First-principles data

According to PET-OMAD-S (machine-learned potential), hcp Lu (ε_biax = +2% in the (0001) plane) has an energy difference ΔE with respect to the unstrained lattice of 7.115 meV/atom and an average in-plane stress (σ_xx + σ_yy)/2 (tensile > 0) of 2.043 GPa.

According to GGA-PBE, Ca3F2Br4 [I4/mmm] has a hole effective mass m_h* harmonically averaged over directions of 2.009 m_e.

According to r²SCAN, Ga3Te2S [P-3m1] (P3m1 order with 17% unlike pairs) has a D_calc of 6.036 g/cm^3, an average nearest-neighbor distance of 2.764 Å, a cell length a of 4.015 Å and a c-axis lattice parameter of 19.56 Å.

According to GGA-PBE, a 2D form of Co1 Sb2 Se4 has a work function Φ of 4.42 eV.

According to optB88-vdW, Ag1 O6 Sc1 Zr2 [I-42m] (remark: doubtful: it includes the strain energy of another functional's geometry) has an E_f of -3.09 eV per atom.

At the GGA-PBEsol level, PtAu [Fd-3m] shows a D_calc of 20.32 g/cm^3, an average nearest-neighbor distance of 2.830 Å and a cell length a of 8.003 Å.

According to MACE-MPA-0 (machine-learned potential), MoCoZn2 [P4/mmm] (+6.75% shear strain between [001] and [110]) has an energy difference ΔE with respect to the unstrained lattice of 17.98 meV/atom and a shear stress of 6.284 GPa.

Experiment gives Li (P63/mmc) a volume of 21.34 Å³/atom (78 K, diffraction). According to GGA-PBEsol, hcp Li has a volume per atom of 20.1 Å^3/atom.

Experimentally, Cd1 Cl2 (R-3m) has a volume of 24.94 Å³/atom (diffraction). At the PET-OMat-S+D3(BJ) (machine-learned potential) level, Cd1 Cl2 [R-3m] shows a volume per atom of 25.2 Å^3/atom.

According to GGA-PBE, Nb2O5 [Cmmm] (+2.4% uniaxial strain along [100]) has a longest Nb bond length in the first coordination shell of 2.216 Å and an average transverse strain of -0.712 %.

According to MACE-MPA-0 (machine-learned potential), Ba3 O9 Ru2 Zr1 [P-3m1] (remark: without LO-TO splitting) has a top zone-centre optical mode of 707 cm-1.

According to EAM (force field), MoSi2-type Au2Al [I4/mmm] (at 4 GPa) (remark: without LO-TO splitting) has a top zone-centre optical mode of 238 cm-1.